Computed values

Crystal	Symmetry	Case	Functional	V/N [Å³/atom]	measured
TiAl3-type Pd₃Ta	-	under 10 GPa	EAM (force field)	15.0	Pd3Ta (I4/mmm) at ambient pressure: volume 15.01 Å³/atom (diffraction)
ZrGeSiN₄	No. 74	biaxially strained by +1% in the (001) plane	PBEsol	10.8	-